- Ni3B in Pnma, (001) surface, no spin: DFT-LDA WF 5.40 eV
- SnZr₁₅Lu₁₆O₅₆ in Cm, No. 8: HSE06 hybrid DFT bandgap calculated with spin–orbit coupling (SOC) 5.68 eV
- Ga₇InMg₁₆P₈N₃₂ in Cm, No. 8, (110)-oriented surface: r2SCAN meta-GGA specific surface energy 1.48 J m⁻²
- Ni₃K₂F₈ in R3̄m, No. 166: r2SCAN+U crystallographic density Dx 3.48 g/cc, decomposition energy ΔEd (compound minus competing phases) 71 meV/atom
- Pd₇Se₄ in P2₁2₁2, No. 18: r2SCAN+rVV10 bulk modulus B0 128 GPa
- Ru₃CoY₂ in R3̄m, No. 166: r2SCAN+rVV10 crystallographic density Dx 8.81 g/cc, decomposition energy ΔEd (compound minus competing phases) 11 meV/atom, cohesive energy per atom 5.88 eV/atom, density of states at the Fermi level 0.66 per eV per atom
- Sn₂IrPr in Immm, No. 71, (105)-oriented surface: r2SCAN meta-GGA specific surface energy 0.93 J m⁻²
- Cr3Si-type V₃Ge: r2SCAN+rVV10 (remark: the magnetic order is undecided) maximum local magnetic moment 0.12 μB, net magnetization 0.11 T, magnitude of the spin polarization at the Fermi level 33 %, energy of the lowest non-ferromagnetic order relative to the ferromagnetic state 1 meV per magnetic atom
- GaPt₂Sr₃ in Cmcm, No. 63, (021)-oriented surface: r2SCAN meta-GGA WF 2.62 eV
- Bi₂Ni₃Se₂ in R3̄m, No. 166, (0001)-oriented surface, treated as non-magnetic: r2SCAN+rVV10 WF 4.36 eV
- MoPt3Si4 in Pnma, (013) surface: r2SCAN meta-GGA WF 4.83 eV
- Na₂Se₂O₇ in P1̄, No. 2: r2SCAN+rVV10 crystallographic density Dx 3.52 g/cc, decomposition energy ΔEd (compound minus competing phases) -13 meV/atom, cohesive energy per atom 3.71 eV/atom
- Pt₄LaB in P6/mmm, No. 191: r2SCAN meta-GGA crystallographic density Dx 15.39 g/cc, decomposition energy ΔEd (compound minus competing phases) 3 meV/atom, cohesive energy per atom 6.36 eV/atom, density of states at the Fermi level 0.28 per eV per atom
- Ru₇B₃ in P6₃mc, No. 186, (112̄0)-oriented surface: DFT (PBEsol) specific surface energy 2.96 J m⁻²
- Bi₅Pt₂ in C2/c, No. 15, interstitial H atom (Hᵢ): r2SCAN+rVV10 binding energy of a single interstitial H atom -0.35 eV, ΔV_rel(H_i) 5.0 Å³, change in total magnetic moment of the cell on adding one H atom 0.00 μB
- scheelite-type HfGeO₄: HSE06 hybrid DFT calculated direct band gap 6.40 eV, bandgap calculated with spin–orbit coupling (SOC) 6.24 eV
- AlFeMn in P4/nmm, No. 129, double counting: fixed, kelvin: 600: r2SCAN+DMFT at 600 K with a fixed double counting, paramagnetic energy gap from paramagnetic DMFT 0.0 eV, largest PM-state long-lived site magnetic moment along one axis calculated with DMFT 1.64 μB, max. local √⟨m_z²⟩ (DMFT) 2.61 μB
- BaBeAsO₄F in Cc, No. 9: r2SCAN+rVV10 formation energy per atom -2.70 eV/atom
- AlZr₄Si in I422, No. 97: r2SCAN meta-GGA shear modulus μ 74 GPa, Young's modulus (Y) 183 GPa
- Zn₂CdMgSe₄ in I4̄2m, No. 121: HSE06 hybrid DFT cell volume per atom 25.3 Å³ per atom
- GaRhHf in P6̄2m, No. 189: r2SCAN meta-GGA cell volume per atom 16.5 Å³ per atom
- HgSc₃N in Pm3̄m, No. 221, (210)-oriented surface: r2SCAN meta-GGA specific surface energy 1.93 J m⁻²
- BeZn₃Se₄ in I4̄2m, No. 121: r2SCAN+rVV10 bulk modulus B0 71 GPa
- Zr₄ScN₅ in I4/m, No. 87: r2SCAN meta-GGA shear modulus μ 167 GPa, Young's modulus (Y) 411 GPa
- GaRbGeAs₄ in Pnma, No. 62: HSE06 hybrid DFT calculated bandgap 1.05 eV
- Ti₃S in Cmcm, No. 63, (112)-oriented surface: r2SCAN meta-GGA specific surface energy 1.95 J m⁻²
- chalcopyrite MgSiAs₂: r2SCAN+rVV10 calculated direct band gap 1.45 eV [measured: optical gap 1.83 eV (at an unstated temperature)]
- ordered Cd₀.₇₅Zn₀.₂₅O in Pmn2₁, No. 31, neutral vacant O site (VO), μ_O at the O-rich limit: r2SCAN meta-GGA formation energy 2.74 eV
- CuCo₂Ge₂ in Pmma, No. 51: r2SCAN meta-GGA shear modulus μ 92 GPa, Young's modulus (Y) 235 GPa
- γ-Ni₃Mo: r2SCAN meta-GGA (remark: 37% if the elements aren't told apart) largest {hkl} Wulff area fraction 26 %
- BaSi₂O₂N₂ in Pbcn, No. 60: r2SCAN+rVV10 cell volume per atom 13.1 Å³ per atom [measured: volume 13.27 Å³/atom (diffraction)]
- PtGe64 in R-3m: r2SCAN meta-GGA crystallographic density Dx 5.43 g/cc, decomposition energy ΔEd (compound minus competing phases) 40 meV/atom, cohesive energy per atom 3.88 eV/atom, density of states at the Fermi level 0.01 per eV per atom